[hybrid DFT (HSE06)] Sc2AsSb (space group R-3m) (remark: doubtful: it includes the strain energy of another functional's geometry): formation enthalpy = -1.35 eV/atom
[DFT (PBEsol)] rhombohedral RhKF6 (space group R-3, no. 148): V/N = 14.6 Å3/atom
[r²SCAN+D3(BJ)] N (space group Cmcm), at 4.5 GPa: V/N = 13.9 Å3/atom
[DFT (r2SCAN)] orthorhombic AlAsO4 (space group Cmcm, no. 63): CBM effective mass = 0.41 mₑ
[DFT (PBEsol)] Sr4Al5Si (space group Amm2): lowest Γ-point phonon frequency excluding acoustic modes (imaginary reported as negative) = 61.64 cm^-1
[HSE06+D3] rhombohedral BiOF (space group R-3m, no. 166), strained +3% in shear between [1-100] and [0001]: CBM effective mass = 0.53 mₑ
[DFT (r2SCAN)] Co3NiAl2 (space group Cm): formation enthalpy = -0.20 eV/atom
[SevenNet-0 (machine-learned potential)] orthorhombic WCaO3 (space group Imma, no. 74): Hill shear modulus = 30.95 GPa, VRH Young's modulus = 86.85 GPa, frequency of the highest optical mode at Γ in the computed cell = 643.5 cm^-1, Poisson's ratio from the Hill-averaged bulk and shear moduli = 0.403, polycrystalline longitudinal elastic wave velocity v_l = 5.212 km/s, polycrystalline transverse sound velocity = 2.099 km/s
[AM05] tetragonal LuLiO2 (space group I41/amd, no. 141), (110) plane strained biaxially by +1.5%: directionally averaged hole effective mass (harmonic mean) = 0.928 mₑ, E_strain = 3.514 meV atom⁻¹, average in-plane stress (σ_xx + σ_yy)/2 (tensile > 0) = 3.093 GPa
[PET-OMAD-S+D3(BJ) (machine-learned potential)] monoclinic Cd2As3I (space group C2/c, no. 15), +2% biaxial strain in (010), no Poisson relaxation: E_strain = 5.909 meV atom⁻¹, average in-plane stress (σ_xx + σ_yy)/2 (tensile > 0) = 1.779 GPa
[HSEsol+SOC] orthorhombic TaZrN2 (space group Pmma, no. 51), with the lattice vectors of TaNbN2: computed energy gap = 0.00 eV
[DFT (LDA)] Ni3Sn (space group I4/mmm): computed energy gap = 0.00 eV [experiment: Ni3Sn (P63/mmc): band gap 0 eV (a metal, no gap)]
[DFT (r2SCAN)] orthorhombic Sn2MnZr4Hf2 (space group Amm2, no. 38): DOS within ~0.2 eV of E_F = 0.925 states/eV per atom
[MACE-MPA-0+D3(BJ) (machine-learned potential)] tetragonal Sn3MgO4 (space group P4mm, no. 99) (remark: doubtful: the cell is unstable against strain in DFT): incompressibility = 48 GPa
[DFT (r2SCAN)] NiAl2 (space group Fm-3m): V/N = 14.9 Å3/atom
[OFR2] tetragonal Co2CrGe (space group P4/mmm, no. 123), (110) plane strained biaxially by -0.8%: net magnetic moment μ = 1.00 μB/atom
[r²SCAN-L] V4ZnC2As (space group P-6m2): V/N = 12.0 Å3/atom
[hybrid DFT (HSE06)] rhombohedral Pb5MgSe6 (space group R32, no. 155): computed E_g^dir = 1.749 eV
[TASK] orthorhombic Ag3PdLa4 (space group Pmm2, no. 25), (001) plane strained biaxially by +1.5%: DOS within ~0.2 eV of E_F = 0.749 states/eV per atom
[BLYP] trigonal NiLaO6I (space group P312, no. 149): V/N = 14.8 Å3/atom
[DFT (PBEsol)] ilmenite TiCdO3, 8 GPa: computed E_g^dir = 3.211 eV [experiment: TiCdO3 (R-3): band gap 3.98 eV (film, 125.07 nm, UV-Vis transmission)]
[HSE12s] tetragonal Ga4Li3PdBa2 (space group P-4m2, no. 115): computed energy gap = 0.00 eV
[SevenNet-l3i5 (machine-learned potential)] orthorhombic AgZrLaN (space group Cmcm, no. 63): V/N = 20.0 Å3/atom
[PBEsol+U] cubic TiSrO3: relative energy vs. the P4mm polymorph = 0.000 meV atom⁻¹